{"formula": "tetragonal LuTaO4", "sg": "I41md", "xc": "r2SCANh", "mean atomic volume [Å³ per atom]": 13, "observed": "LuTaO4 (P2/c): volume = 11.92 Å³/atom (diffraction)"}
{"formula": "trigonal ordered Zr0.5Ti0.5Cl", "sg": "P3m1", "xc": "rev-vdW-DF2", "magnetic moment [μB per atom]": 0.0}